Within DFT (r2SCAN), ordered In₁.₅Ga₀.₅S₃ (P1, no. 1) is found to have a cell volume per atom of 25.7 Å^3/atom. Within DFT (PBEsol), Au₄Si (C222₁, no. 20) is found to have a cell volume per atom of 17.9 Å^3/atom. Within DFT (r2SCAN), Co₁₀Ir₅Rh (C222, no. 21) is found to have a cell volume per atom of 12.4 Å^3/atom. GePb₃Si₄Y₆ (P1, no. 1) was studied in DFT (r2SCAN), where its cell volume per atom equals 24.0 Å^3/atom. SrNiSi2 (R3m) was studied in DFT (r2SCAN), where its cell volume per atom equals 19.3 Å^3/atom. Within DFT (PBEsol), V₉W₂ (C2/m, no. 12) is found to have a cell volume per atom of 13.5 Å^3/atom. CsKSb₂Zn₂ (C2/m, no. 12) was studied in DFT (PBEsol), where its cell volume per atom equals 32.9 Å^3/atom. Within DFT (PBEsol), ordered Ga₀.₂Al₀.₈As (I4̄m2, no. 119) is found to have a cell volume per atom of 22.8 Å^3/atom. When SnO2 (P42/mnm) is measured, the volume is 11.92 Å³/atom (diffraction). Within DFT (r2SCAN), α-PbO2-type tin(IV) oxide is found to have a cell volume per atom of 11.9 Å^3/atom. Within DFT (PBEsol), Y₂O₂Se (yttrium oxyselenide) (I4/mmm, no. 139) is found to have a cell volume per atom of 17.2 Å^3/atom. Within DFT (r2SCAN), RaNaAgSiS4 (C2) is found to have a cell volume per atom of 24.5 Å^3/atom. Within MS2, PbSn₃ (I4̄2d, no. 122) is found to have a cell volume per atom of 27.8 Å^3/atom. CoSn4 (Ccce) was studied in N12, where its cell volume per atom equals 21.3 Å^3/atom. Al₃O₆Y (C2/c, no. 15) was studied in DFT (r2SCAN), where its cell volume per atom equals 10.7 Å^3/atom. Within DFT (r2SCAN), Ni4Al2Si5Ge (P1) is found to have a cell volume per atom of 13.1 Å^3/atom. Within rev-vdW-DF2, HfMoS₂Te₂ (Cm, no. 8) is found to have a cell volume per atom of 23.3 Å^3/atom. Hf₃S₂Se₃Te (Cm, no. 8) was studied in rVV10, where its cell volume per atom equals 26.0 Å^3/atom. V7Co6 (R-3m) was studied in DFT (r2SCAN), where its cell volume per atom equals 11.7 Å^3/atom. Within PET-OMAD-S (machine-learned potential), Ag₂GeK₂Se₄ (Fddd, no. 70) is found to have a cell volume per atom of 26.9 Å^3/atom. Within MACE-MPA-0 (machine-learned potential), NiPd₂Tl (P4/mmm, no. 123) is found to have a cell volume per atom of 16.1 Å^3/atom. NPSc₂ (P4/mmm, no. 123) was studied in PET-OMat-S (machine-learned potential), where its cell volume per atom equals 15.4 Å^3/atom. HfSb3 (Cmcm) was studied in PET-OMat-S (machine-learned potential), where its cell volume per atom equals 25.0 Å^3/atom. Cs₃K₂RbSb₂ (P3m1, no. 156) was studied in DFT (r2SCAN), where its cell volume per atom equals 50.0 Å^3/atom. Experimentally, BrF3RbSb (P-1) has a volume of 22.29 Å³/atom (diffraction). BrF₃RbSb (P1̄, no. 2) was studied in SevenNet-l3i5 (machine-learned potential), where its cell volume per atom equals 24.1 Å^3/atom. CaCu₃GeO₁₂Si₃ (R3̄, no. 148) was studied in hybrid DFT (HSE06), where its cell volume per atom equals 8.6 Å^3/atom. Within DFT (PBEsol), ScZrZn2 (Fm-3m) is found to have a cell volume per atom of 17.9 Å^3/atom. Au₃La₄Li (Pmm2, no. 25) was studied in DFT (PBEsol), where its cell volume per atom equals 26.7 Å^3/atom. Ag₂CuPd₆V₃ (Cmmm, no. 65) was studied in DFT (r2SCAN), where its cell volume per atom equals 14.6 Å^3/atom. Within hybrid DFT (HSE06), CaClInO₂ (C2/m, no. 12) is found to have a cell volume per atom of 18.5 Å^3/atom. Within HSE12, Y2Ni3TlGe4 (P-4m2) is found to have a cell volume per atom of 17.2 Å^3/atom. Within BEEF-vdW, Rh2As2TeSe (P21) is found to have a cell volume per atom of 19.6 Å^3/atom. Within DFT (r2SCAN), Mo₃Ta₄W₂ (P3̄m1, no. 164) is found to have a cell volume per atom of 16.6 Å^3/atom.